Simulation summary

Compound & Space group & System & Theory & Remark & Result & experiment \\
\hline
Mg$_4$YPt$_2$ & P4$_2$/mnm & - & PBEsol & - & volume per atom 19.8 A^3/atom & - \\
Mg2HfO4 & C2/m & - & r2SCAN & - & heat of formation -3.33 eV atom⁻¹ & - \\
Lu$_2$SnGeO$_7$ & Imma & - & r2SCAN & - & mean Ge–neighbor distance (6 nearest neighbors) 1.904 angstrom & - \\
BaSiSe$_3$ & C2/m & (001) slab, 10.7 Å film & HSE06 & - & computed band gap 3.25 eV & - \\
V2MoCr & Fm-3m & - & MACE-MPA-0 (machine-learned potential) & without LO-TO splitting & highest-frequency Γ mode without LO–TO splitting 264 1/cm & - \\
TaPd3 & Pmmn & (100) surface, 9.1 Å film & PBEsol & - & density of electronic states g(E) within roughly 0.2 eV on either side of the Fermi level 0.706 states/eV per atom & - \\
PtAu$_5$Cu$_6$ & Immm & - & r2SCAN & - & lattice parameter a 3.984 angstrom; unit cell dimension b 7.258 angstrom; c-axis lattice parameter 11.88 angstrom & - \\
La$_3$Co$_2$Ga$_3$ & C2/m & (010) slab, 10.9 Å film & rMS-RPBEl & - & density of electronic states g(E) within roughly 0.2 eV on either side of the Fermi level 0.744 states/eV per atom & - \\
Ga$_2$SiS & I-42d & point defect Zn$_{\mathrm{Ga}}$, 1 in 20 & PBEsol & doubtful & net μ$_{spin}$ per cell 0.417 Bohr magnetons; maximum local spin moment 0.049 Bohr magnetons & - \\
nickel orthovanadate (Ni$_3$V$_2$O$_8$) & Cmce & - & PBEsol+U & - & computed maximum bandgap in the neighbourhood of the Fermi energy 2.441 eV; computed ε(lowest unoccupied) − ε(highest occupied) 2.441 eV & band gap = 2.29 eV (Kagome staircase, single crystal, 300 K, optical absorption) \\
MgRu$_2$Al$_3$ & P4/mmm & - & r2SCAN & - & heat of formation -0.57 eV atom⁻¹ & - \\
Pd2AuZn3 & P4/mmm & neutral Zn-on-Pd antisite, 24-atom cell, from the pure elements & r²SCAN+SOC & doubtful: it includes the strain energy of another functional's geometry & E$_{form}$ 1.19 eV & - \\